orthorhombic calcium bismuth selenide (Ca4BiSe2) (space group Cmcm, #63) was studied in r2SCAN+rVV10, where its energy above hull equals 76 meV/atom, its cohesive energy equals 4.06 eV/atom, its density equals 4.21 g/cm³ and its formation energy with spin-orbit coupling equals -1.652 eV/atom.
Within r2SCAN+rVV10 with HSE06 band edges, a substitutional Cl impurity at the O site in hexagonal C3H3InO6 (space group P63, #173) (Wyckoff 6c, x = 0.02, y = 0.58, z = 0.76) (remark: further charges may be stable) is found to have a zero phonon line (hole capture at charge -1) of 3.77 eV, a relaxation energy (hole capture at charge -1) of 1.38 eV, a mean phonon energy (hole capture at charge -1) of 84 meV, an emission peak if radiative (hole capture at charge -1) of 2.39 eV and an emission width at 300 K (hole capture at charge -1) of 0.83 eV.
Within r2SCAN+rVV10, monoclinic potassium mercury protactinium selenide (K3Hg2PaSe6) (space group C2/m, #12) is found to have a field gradient Vzz (Hg) of -48.8 ×10²¹ V/m², a field gradient's asymmetry (Hg) of 0.01, a quadrupole coupling size (Hg) of 457 MHz, a highest NQR line (Hg) of 228 MHz, a field gradient Vzz (Pa) of -27.7 ×10²¹ V/m² and a field gradient's asymmetry (Pa) of 0.12.
monoclinic HgIn4I2Cl2 (space group C2/m, #12) was studied in r2SCAN+rVV10, where its field gradient Vzz (Hg) equals 13.5 ×10²¹ V/m², its field gradient's asymmetry (Hg) equals 0.89, its quadrupole coupling size (Hg) equals 126 MHz and its highest NQR line (Hg) equals 70.9 MHz.
The 193Ir Mössbauer spectrum of cubic Ti-Co-Ir-Zn compound TiCoIrZn (space group F-43m, #216) was studied in DFT (r2SCAN), where its quadrupole splitting (Ir) equals -0.27 mm/s, its field gradient Vzz (Ir) equals -1.75 ×10²¹ V/m² and its field gradient's asymmetry (Ir) equals 0.00.
MoPt2-type VPt2 (space group Immm) was studied in r2SCAN0, where its formation energy equals -0.8 eV/atom. As measured, it has a formation enthalpy of -111.6 kJ/mol (direct synthesis calorimetry at 1473 K).
Within r2SCAN+rVV10, trigonal cesium cadmium iridium bromide (CsCdIrBr6) (space group P312, #149) is found to have a field gradient Vzz (Ir) of 1.38 ×10²¹ V/m², a field gradient's asymmetry (Ir) of 0.00, a quadrupole coupling size (Ir) of 27.2 MHz and a highest NQR line (Ir) of 13.6 MHz.
Within PBE0, monoclinic perovskite BiMnO3 (space group C2/c, #15) is found to have a magnetic moment of 0.8 μB/atom. Measurements on it find a saturation moment per atom of 0.72 μB (monoclinic perovskite).
Within r2SCAN + spin-orbit coupling, trigonal TaV2Se2S4 (space group P3m1, #156) is found to have an orbital moments (spins along c, Ta) of -0.052 μB and an orbital moments (spins along a, Ta) of -0.002 μB.
Within r2SCAN + spin-orbit coupling, Y2Fe2Al2C (space group C2/m) is found to have an orbital moments (spins along [0.69 0 1], Fe) of 0.057 μB, an orbital moments (spins along [0.69 0 1], Al) of -0.003 μB, an orbital moments (spins along b, Fe) of 0.043 μB and an orbital moments (spins along b, Al) of -0.002 μB.
Within r2SCAN + spin-orbit coupling, CoNi7Cu4 (space group P-3m1) is found to have a magnetic anisotropy constant of -0.24 MJ/m³ and a magnetic anisotropy energy of -0.028 meV per magnetic atom.
Within DFT (r2SCAN), monoclinic Mg-In-Sn compound MgIn8Sn2 (space group C2/m, #12) is found to have an energy above hull of 96 meV/atom.
Within r2SCAN+rVV10, NaTl3Pu2Se6 (space group C2/m) is found to have an electrons per atom (filled shells, Se 4p) of 4.4 and a band centre from the valence band top (filled shells, Se 4p) of -1.87 eV.
filled skutterudite YbCo4P12 was studied in DFT (r2SCAN), where its wavelength (dip in reflectance) equals 750 nm and its reflectance (dip in reflectance) equals 33 %.
tetragonal YC2 (space group I4/mmm, #139) (at T = 300 K) was studied in DFT (r2SCAN), where its median free path (heat carriers) equals 100 nm, its median speed (heat carriers) equals 3.9 km/s and its median lifetime (heat carriers) equals 21 ps.
Within r2SCAN+rVV10 with HSE06 band edges, the monoclinic Bi2O3(010)/rhombohedral GeSb2Te4(0001) heterojunction (remark: this method missed its lab check) is found to have a conduction offset (film less substrate) of 1.48 eV.